Simulation summary

- SrCuC (#12): DFT-r2SCAN crystal density 4.40 g cm⁻³, E_hull (compound itself excluded from the hull) 94 meV per atom, cohesive energy per atom 4.46 eV per atom, density of states at the Fermi level 0.41 per eV per atom
- LaVP2 (Pnma): r2SCAN+rVV10 formation enthalpy -1.20 eV per atom
- ZnFeInO4 (#12): r2SCAN+U crystal density 6.00 g cm⁻³, E_hull (compound itself excluded from the hull) 1 meV per atom
- Ag2Se (C2/m): DD-r2SCANH with spin-orbit coupling calculated band gap 2.45 eV [observed: Ag2Se (P212121): band gap = 0.2 eV (polycrystal)]
- Ba3Sn3Bi4 (#8): DFT-r2SCAN cell volume per atom 36.4 A^3/atom
- Na3Mn2P3 (P21/c): DFT-r2SCAN net spin moment 0.00 μ_B/atom
- γ-silicon nitride (#227), compare: structure: RPBE volume calculated with the RPBE functional 8.57 A^3/atom, formation energy computed using the RPBE functional -0.717 eV per atom [observed: formation enthalpy = -776 kJ/mol (powder, oxide melt drop solution calorimetry); Si3N4 (P63/m): volume = 10.40 Å³/atom (295 K, diffraction)]
- MgGeO2(OH)2 (#8): r2SCAN+rVV10, harmonic lowest optical phonon frequency ω_opt(Γ) in r2SCAN (< 0 if imaginary) 178 1/cm, highest zone-centre mode frequency from r²SCAN, neglecting LO–TO splitting 2554 1/cm, r2SCAN minimum phonon frequency ω_min over cell-doubling modes (< 0 if imaginary) 110 1/cm, r2SCAN imaginary soft-mode frequency (most negative value, 0 if none) 0 1/cm, highest frequency in the r²SCAN phonon dispersion 2755 1/cm, average phonon frequency ⟨ω⟩ calculated with r2SCAN 727 1/cm